Formula & Space group & Case & Method & Remark & Result & lab value \\
\hline
Cr1 Ge1 Se1 Te1 & R3m & - & MACE-MPA-0 (machine-learned potential) & - & c$_{44}$ 7.61 GPa; polycrystalline Poisson's ratio ν (Hill average) 0.369; longitudinal acoustic velocity (polycrystalline average) 3.330 km s⁻¹; v$_{t}$ (polycrystal) 1.519 km s⁻¹; elastic Debye temperature θ$_{D}$ 178.0 K & - \\
Al2PAs & F-43m & - & PET-OMAD-S (machine-learned potential) & - & volume 22 A^3/atom & - \\
ordered Hf$_{0.5}$Ti$_{0.5}$O$_{2}$ & P-4m2 & at 6 GPa & r2SCAN meta-GGA & doubtful & directionally averaged hole effective mass (harmonic mean) 1.180 mₑ & - \\
1T-platinum diselenide & P-3m1 & +1.5% biaxial strain in the (0001) plane & PBE+D3(BJ) & - & a-axis length 3.828 Å; c-axis length 4.723 Å; theoretical density 9.781 g/cm³; nearest-neighbor distance averaged over all atoms 2.539 Å; shortest Pt nearest-neighbour distance 2.539 Å; maximum distance from Pt to its first-shell neighbors 2.539 Å & unstrained PtSe2 (CdI2 type, P-3m1): a = 3.732, c = 5.072 Å; unstrained PtSe2 (P-3m1): density = 9.53 g/cm³ \\
TeI$_{2}$ (tellurium diiodide) & P4$_{2}$/mnm & - & rev-vdW-DF2 & - & electron band mass 0.42 mₑ & - \\
As1 I1 W1 & P-6m2 & at 3 GPa & DFT (PBE) & - & N(E) within ~0.2 eV of E$_{F}$ 0.691 states/eV per atom & - \\
InGa3Se2S2 & P3m1 & +3% uniaxial strain along [1-100] & PBE+D3(BJ) & - & mean transverse normal strain -0.684 % & - \\
wurtzite boron phosphide & - & +1% biaxial strain in the (0001) plane & DFT (PBE) & - & volume 12 A^3/atom & unstrained BP (F-43m): volume = 11.68 Å³/atom (diffraction) \\
ordered NiGe$_{0.5}$Si$_{0.5}$ & P2$_{1}$/m & - & DFT (PBEsol) & - & N(E) within ~0.2 eV of E$_{F}$ 0.289 states/eV per atom & - \\
O4 Ta1 Ti1 & Cmmm & - & DFT (PBE) & - & N(E) within ~0.2 eV of E$_{F}$ 0.519 states/eV per atom; spin polarisation near the Fermi level 59.08 %; highest spin magnetic moment among all atomic sites 0.401 μ_B & - \\
GeSb2Te4 & - & sheet & DFT-LDA & doubtful & CBM depth below vacuum 4.6 eV & - \\
Au4 Ga1 La2 Sb1 & R-3m & -2.4% biaxial strain in the (10-10) plane & DFT (PBEsol) & doubtful & N(E) within ~0.2 eV of E$_{F}$ 0.434 states/eV per atom & - \\
ordered Hf$_{0.25}$Ti$_{0.75}$O$_{2}$ & Immm & - & r2SCAN meta-GGA & - & volume 11 A^3/atom & - \\
cubic potassium antimonide & - & at 0.5 GPa & HSEsol & - & computed energy band gap 1.6 eV & K3Sb (cubic, Fm-3m): band gap = 1.4 eV (p-type photocathode) \\
Al3 As1 Ga1 Sb3 & Cm & on the lattice of GaAl3PSb3 & DFT (PBEsol) & - & nearest-neighbor distance averaged over all atoms 2.542 Å; average As-site bond length (4 nearest neighbors) 2.483 Å & - \\
Ge2 O6 Ti1 Zr1 & Fm-3m & - & DFT (PBEsol) & - & enthalpy of formation -2.1 eV per atom & - \\
WMoS3Se & P3m1 & +2% biaxial strain in the (0001) plane & MACE-MPA-0+D3(BJ) (machine-learned potential) & - & volume 19 A^3/atom & - \\
CuBiH4 & Cmmm & at 4 GPa & DFT-LDA & - & volume 10 A^3/atom & - \\
ordered Si$_{0.5}$Sn$_{0.5}$ & Pmm2 & - & DFT (PBE) & - & volume 28 A^3/atom & - \\
InGaN2 & Cm & +1.6% uniaxial strain along [100] & PET-OMat-S (machine-learned potential) & - & E(ε) − E(0) 2.058 meV/atom; uniaxial stress σ (positive in tension) 2.992 GPa & - \\
alpha-cristobalite SiO2 & P41212 & -2% uniaxial strain along [001] & HSE06@PBE & - & computed energy band gap 7.4 eV & unstrained SiO2 (phase not stated): band gap = 9.0 eV (300 K) \\
Al1 Ga1 In2 O6 & P-6m2 & on the lattice of Sc2GaAlO6 & RPBE & - & electron band mass 0.27 mₑ & - \\
Ca1 Te3 Zr1 & P6$_{3}$/mmc & - & DFT (PBEsol) & doubtful: it includes the strain energy of another functional's geometry & enthalpy of formation -0.9 eV per atom & - \\
Fe2GaP & P21 & +3% biaxial strain in the (001) plane & PET-OMat-S (machine-learned potential) & - & E(ε) − E(0) 13.87 meV/atom; average in-plane stress (σ$_{xx}$ + σ$_{yy}$)/2 (tensile > 0) 5.888 GPa & - \\